Computed values

Within r2SCAN, LuCoF6 in R-3 (remark: doubtful: the run may have ended in a false, metastable or unconverged electronic or spin state; without LO-TO splitting) is found to have a maximum zone-center phonon frequency (no LO-TO splitting) of 609 cm^-1.
Within PBEsol, RbLiMgSe2 in I-4m2 is found to have a hole effective mass (harmonic mean over directions) of 1.033 m_0, a G_H of 13.89 GPa, a modulus of elasticity (Hill average) of 35.31 GPa, a stiffness matrix element C11 of 58.16 GPa and a stiffness matrix element C12 of 8.51 GPa.
Within r2SCAN, CdTe in C2 is found to have a cell volume per atom of 31.4 A^3/atom. In experiments on CdTe (F-43m), the volume is 34.01 Å³/atom (diffraction).
HgZn3SeTe3 in R3m was studied in r2SCAN, where its calculated direct band gap equals 0.279 eV.
HfRe in Pm-3m was studied in AM05, where its D(E) averaged from about 0.2 eV below to about 0.2 eV above E_F equals 0.710 states/eV per atom, its Fermi velocity averaged over the Fermi surface equals 6.926 10⁵ m/s, its G_H equals 86.95 GPa, its modulus of elasticity (Hill average) equals 230.9 GPa, its stiffness matrix element C11 equals 347.9 GPa and its stiffness matrix element C12 equals 161.4 GPa.
Within HSE06, CaIn2O4 in P21/m is found to have a calculated electronic band gap of 3.54 eV. When CaIn2O4 (orthorhombic, Pnma) is measured, the band gap is 3.88 eV (powder, diffuse reflectance).
Within PBEsol, AgAlCl3Br in P1 (using the AgGaCl3Br cell parameters) (remark: without LO-TO splitting) is found to have a maximum zone-center phonon frequency (no LO-TO splitting) of 472 cm^-1.
Within GLLB-SC, MgGePAs in I212121 is found to have a hole effective mass (harmonic mean over directions) of 0.289 m_0.
Within r2SCAN, beta′-MoO3 (-1% (001) biaxial strain) is found to have a calculated direct band gap of 2.098 eV. In the lab, MoO3 (orthorhombic alpha-MoO3, Pnma) shows a smallest direct gap of 3.2 eV (nanostructure, diffuse reflectance spectroscopy).
Na3AgCl3Br in Pm-3m was studied in r2SCAN+D3(BJ)-ATM, where its frequency of the highest optical mode at Γ in the computed cell equals 218.5 cm^-1 and its formation energy referenced to the Pm-3m phases of Na4Cl3Br and Ag4Cl3Br equals 10.45 meV/atom.
Na2GeMoN4 in I-4 was studied in r2SCAN+D3(BJ)-ATM, where its hole effective mass (harmonic mean over directions) equals 1.923 m_0.
Within HSE06, BaCaAg2As2 in P-3m1 is found to have a calculated electronic band gap of 0.51 eV.
Within HSE12s, BeZn2STe2 in P63mc (+3% (11-20) biaxial strain) is found to have a calculated electronic band gap of 1.20 eV.
Within vdW-DF2, ZrHfGa6 in P4/mmm is found to have a ΔE_f of -0.15 eV per atom.
Within HSE06, ScCuHfS4 in Imma is found to have a calculated electronic band gap of 0.90 eV.
Rb2Na4Ag2S3O in Pm was studied in PBE0+SOC (remark: doubtful: the cell and its end members may not have kept one structure), where its formation energy referenced to the Pnnm phases of RbNa2AgO2 and RbNa2AgS2 equals 17.33 meV/atom.
Within LAK, Sc2ZnIn in Fm-3m is found to have a D(E) averaged from about 0.2 eV below to about 0.2 eV above E_F of 0.684 states/eV per atom and a Fermi velocity averaged over the Fermi surface of 3.352 10⁵ m/s.
Ti2HfC in P63/mmc was studied in HSE06, where its D(E) averaged from about 0.2 eV below to about 0.2 eV above E_F equals 0.423 states/eV per atom, its G_H equals 81.84 GPa, its modulus of elasticity (Hill average) equals 206.5 GPa, its stiffness matrix element C11 equals 291.3 GPa, its stiffness matrix element C12 equals 110.4 GPa and its stiffness matrix element C13 equals 65.25 GPa.
Within HSEsol, Ni4PdPt3 in I4/mmm is found to have a cell volume per atom of 13.2 A^3/atom.
V2Zn2C in R-3m was studied in PET-OMat-S (machine-learned potential) (remark: without LO-TO splitting), where its maximum zone-center phonon frequency (no LO-TO splitting) equals 694 cm^-1.
Within PET-OMat-S (machine-learned potential), Sr2MgTe3 in P-3m1 is found to have a bulk modulus K of 36 GPa.
Ga3SbN3As in P3m1 was studied in r2SCAN, where its lowest zone-center optical phonon frequency (negative if imaginary) equals 38.65 cm^-1.
Hg3ZnSe4 in I-42m was studied in sX-LDA, where its cell volume per atom equals 26.9 A^3/atom.
Within r2SCAN, Ca2Zn3O5 in R-3m (remark: doubtful) is found to have a hole effective mass (harmonic mean over directions) of 0.993 m_0.